Computed values

DFT-r2SCAN gives ScCu4Ga (space group Cmmm) a volume of 14.1 Å³/atom. DFT-r2SCAN gives In$_{3}$GaN$_{4}$ (space group Cm, monoclinic) a volume of 14.5 Å³/atom. r2SCAN+rVV10 predicts that SrCaTi2O6 (space group Ama2) has a volume of 11.5 Å³/atom. HSE06+D3 gives HgI (space group R3m) a volume of 35.6 Å³/atom. In the lab, HgI (I4/mmm) shows a volume of 35.39 Å³/atom (diffraction). DFT-r2SCAN gives Sr$_{2}$Pb$_{3}$ (space group P4/mbm, tetragonal) a volume of 34.9 Å³/atom. Experimentally, it has a volume of 34.18 Å³/atom (293 K, diffraction). DFT-PBEsol gives LaCdZn (space group P$\bar{6}$m2, hexagonal) a volume of 23.5 Å³/atom. r2SCAN+rVV10 gives RbSrAs (space group P6$_{3}$/mmc, hexagonal) a volume of 31.0 Å³/atom. DFT-r2SCAN predicts that MgAlSi (space group Cmcm, orthorhombic) has a volume of 17.9 Å³/atom. DFT-r2SCAN gives KNi$_{2}$As$_{2}$ (space group I4/mmm, tetragonal) a volume of 20.1 Å³/atom. DFT-r2SCAN gives beta-Li$_{3}$PO$_{4}$ (space group Pmn2$_{1}$, orthorhombic) a volume of 9.6 Å³/atom. Experiment gives it a volume of 9.72 Å³/atom (diffraction). DFT (LDA) gives ZnC2 (space group P-3m1) a volume of 10.7 Å³/atom. r2SCAN+rVV10 gives PtTe (space group R$\bar{3}$m, rhombohedral) a volume of 22.9 Å³/atom. In the lab, PtTe (R-3m) shows a volume of 22.65 Å³/atom (diffraction). DFT-r2SCAN gives Li2BeGe (space group P63/mmc) a volume of 14.2 Å³/atom. r2SCAN+rVV10 predicts that PbSn$_{2}$Cl$_{6}$ (space group P2$_{1}$2$_{1}$2$_{1}$, orthorhombic) has a volume of 25.9 Å³/atom. r2SCAN+rVV10 predicts that RbSbP$_{2}$S$_{6}$ (space group P2$_{1}$, monoclinic) has a volume of 24.9 Å³/atom. DFT-r2SCAN predicts that Pd$_{2}$InSn (space group Fm$\bar{3}$m, cubic) has a volume of 17.9 Å³/atom. DFT-r2SCAN predicts that Y3PdC (space group Cmcm) has a volume of 22.0 Å³/atom. DFT-PBEsol gives CaNi$_{2}$Zn$_{2}$ (space group I4/mmm, tetragonal) a volume of 15.9 Å³/atom. DFT-r2SCAN predicts that Sc2Fe2Ge2C (space group C2/m) has a volume of 14.8 Å³/atom. r2SCAN+D4 gives Nb$_{2}$O$_{2}$Br$_{3}$Cl (space group P1, triclinic) a volume of 22.8 Å³/atom. DFT-r2SCAN predicts that B$_{3}$P$_{4}$N$_{3}$Se$_{2}$ (space group P3, trigonal) has a volume of 24.0 Å³/atom. r2SCAN+rVV10 predicts that CsSiBr$_{3}$ (space group P2$_{1}$/m, monoclinic) has a volume of 36.2 Å³/atom. DFT-r2SCAN gives Sc3IF8 (space group P4/mmm) a volume of 18.7 Å³/atom. DFT-PBEsol predicts that AuHf2N (space group No. 194) has a volume of 15.5 Å³/atom. r2SCAN+rVV10 predicts that TaNbTe$_{2}$I$_{2}$ (space group Cm, monoclinic) has a volume of 29.0 Å³/atom. r2SCAN+rVV10 predicts that La$_{3}$SnO (space group Pm$\bar{3}$m, cubic) has a volume of 25.6 Å³/atom. r2SCAN+rVV10 gives K$_{2}$NaLuCl$_{6}$ (space group Fm$\bar{3}$m, cubic) a volume of 28.0 Å³/atom. DFT-r2SCAN gives AsH$_{3}$ (space group R3m, rhombohedral) a volume of 19.1 Å³/atom. DFT-r2SCAN gives Ca$_{2}$ZrTiO$_{6}$ (space group R3, rhombohedral) a volume of 12.3 Å³/atom. DFT-PBE gives BaPt$_{2}$ (space group P4$_{3}$32, cubic) a volume of 27.6 Å³/atom. DFT-r2SCAN gives LiPdCu$_{2}$ (space group P4/mmm, tetragonal) a volume of 12.4 Å³/atom. DFT-r2SCAN gives CsKLi12S7 (space group P-6) a volume of 17.0 Å³/atom.